DFT-PBE gives a ScInS3(010) slab in Cm (slab thickness = 7.6 Å) an average nearest-neighbour interatomic distance of 2.461 angstrom, a vertical distance between the film's topmost and bottommost nuclei of 7.690 angstrom and a minimum nearest-neighbour distance of 2.360 angstrom. WC predicts that a film with its surfaces parallel to the (0001) planes of LiHg3 (thickness of about 7 Å, with substitution of the outermost Hg by Au) has a calculated VBM–CBM gap of 0.00 eV. BLYP predicts that WP2 in Cmc21 has a heat of formation of -0.23 eV atom⁻¹. DFT-PBE gives a GaAlN2(11-20) slab in P3m1 (slab thickness = 7.9 Å) an ionization potential of 5.67 eV. Measurements on the (110) surface of GaP (F-43m) find an electron affinity of 3.45 eV (single crystal, (110) face, cleaved surface, approximate preliminary value, photoemission). r2SCAN+rVV10 predicts that the (110) surface of zinc-blende GaP in F-43m (3.9 Å film) has a CBM depth below vacuum of 3.70 eV. DFT-PBE gives a Mn2GaAl(110) slab in Pmmm (slab thickness = 13.0 Å) an average nearest-neighbour interatomic distance of 2.619 angstrom, a vertical distance between the film's topmost and bottommost nuclei of 11.27 angstrom and a minimum nearest-neighbour distance of 2.609 angstrom. PBE0@PBE gives a sheet of CdPSe3 in R-3 (2 layers) an ionization potential of 6.62 eV. Measurements on ZrO2 (phase not stated) find an electron affinity of 2.5 eV. DFT-r2SCAN predicts that a polar orthorhombic ZrO2(100) slab (slab thickness = 10.6 Å) (remark: doubtful: the cells may differ in a second way, such as a distortion that only some of them made, so their differences needn't come from the stated change) has a CBM depth below vacuum of 3.22 eV. vdW-DF2 gives NaLiLa2Ti4O12 in I4/mmm (remark: doubtful) an electron effective mass of 0.65 m_0. DFT-PBEsol gives V_Si^0 (site 1 of 4) in TiTaSi4 in Amm2 (supercell of 30 atoms) a mean density of states in a window of roughly ±0.4 eV centred on EF of 0.317 states/eV per atom. Measurements on AgCrSe2 (R3m) find an ordered moment of 2.53 μB (for Cr, at 1.5 K, by neutron diffraction, on a powder). DFT-r2SCAN gives AgCrSe2 in R3m (under +1% of biaxial strain in the (0001) plane) a largest atomic spin magnetic moment of 2.964 μ_B. PET-OMat-S (machine-learned potential) predicts that a ZrTaC2(10-10) slab in R-3m (slab thickness = 3.7 Å) has a specific surface energy of 2.70 J/m2. DFT-r2SCAN predicts that Al2In2GaAs2Sb3 in Pm (remark: doubtful: the gap is so narrow that the bands may be inverted) has a hole conductivity effective mass (directional harmonic mean) of 0.103 m_0. DFT (LDA) gives a TiTaAl4(100) slab in P2/m (slab thickness = 18.1 Å) an average nearest-neighbour interatomic distance of 2.682 angstrom, a vertical distance between the film's topmost and bottommost nuclei of 16.39 angstrom and a minimum nearest-neighbour distance of 2.630 angstrom. DFT-PBEsol gives Pb_Al (site 2 of 3) in GaAl6 in R-3m (1-in-24 replacement) a ΔE_sub of 1.48 eV. PBEsol+D3 predicts that a MgZn4S4Se(11-20) slab in R3m (slab thickness = 5.9 Å) has an ionization potential of 6.04 eV. PET-OMAD-S+D3(BJ) (machine-learned potential) gives a free-standing 2D crystal of CdHgZn2Cl8 a heat of formation of -0.98 eV atom⁻¹. PBE+D3(BJ) predicts that V_Te^0 in WTaSe3Te in P3m1 (supercell of 24 atoms) has an average outward displacement of the defect's nearest neighbors of -0.174 angstrom and a maximum atomic displacement in the host lattice of 0.219 angstrom. DFT-r2SCAN gives an Ag2Al3(001) slab in C2/m (slab thickness = 5.0 Å) a mean density of states in a window of roughly ±0.2 eV centred on EF of 0.420 states/eV per atom. HSE06@PBE predicts that a CuPt-ordered InAlP2(11-20) slab (slab thickness = 6.0 Å) has a CBM depth below vacuum of 4.66 eV. MACE-MPA-0 (machine-learned potential) predicts that CoNi2Cu2 in I4/mmm has a mean atomic volume of 11.4 Å³/atom. DFT-PBEsol predicts that a Ga5PAs4(11-20) slab in R3m (slab thickness = 4.0 Å) has a CBM depth below vacuum of 3.73 eV. DFT-r2SCAN predicts that a CoAuSi2(100) slab in Pmn21 (slab thickness = 3.5 Å) (remark: doubtful) has a mean density of states in a window of roughly ±0.2 eV centred on EF of 0.295 states/eV per atom. DFT-r2SCAN gives Zn3Sb2P4 in P-43m a mean atomic volume of 23.6 Å³/atom.